Simulation summary

PET-OMAD-S (machine-learned potential) predicts that tetragonal W<sub>5</sub>MoAl<sub>2</sub> (P-4m2) has a Voigt–Reuss–Hill shear modulus of 130.4 GPa, an aggregate Young's modulus Y (VRH) of 332.2 GPa, a second-order elastic constant C<sub>11</sub> of 481.4 GPa, a second-order elastic constant C<sub>12</sub> of 125.0 GPa, a second-order elastic constant C<sub>13</sub> of 127.0 GPa and a second-order elastic constant C<sub>33</sub> of 479.1 GPa.
LDA predicts that tetragonal Pt<sub>4</sub>Pd<sub>6</sub>LiAu (I4/mmm) (remark: doubtful: it includes the strain energy of another functional's geometry) has a ΔH<sub>f</sub> of -0.1 eV atom⁻¹.
PBEsol predicts that monoclinic AgZnInS<sub>3</sub> (Cm) has an elastic-constant Debye temperature T<sub>D</sub> of 249.4 K.
In experiments on BaZrN2 (P4/nmm), the band gap is 1.97 eV (polycrystal, optical absorption edge). HSE06 predicts that tetragonal BaZrN<sub>2</sub> (P4/nmm) has a calculated band gap of 2.1 eV.
SCAN+rVV10 gives HfAuZn2 (Fm-3m) a density of states within about 0.2 eV of the Fermi energy of 0.512 states/eV per atom and an average v<sub>F</sub> of 4.547 10⁵ m/s.
Hartree-Fock gives La2Mn2O3Te2 (I4/mmm) (-2.4% biaxial strain in the (100) plane) a lowest zone-center optical phonon frequency (negative if imaginary) of 48.67 cm⁻¹.
PBEsol predicts that tetragonal TaTiMo<sub>3</sub> (I4mm) has a V/N of 16 Å³/atom.
HSE06+D3(BJ) predicts that rhombohedral MgTl<sub>2</sub>S<sub>4</sub> (R-3m) (on the lattice of MgTl2Se4) (remark: without LO-TO splitting) has a highest phonon wavenumber at q = 0 (without LO–TO splitting) of 368 cm⁻¹.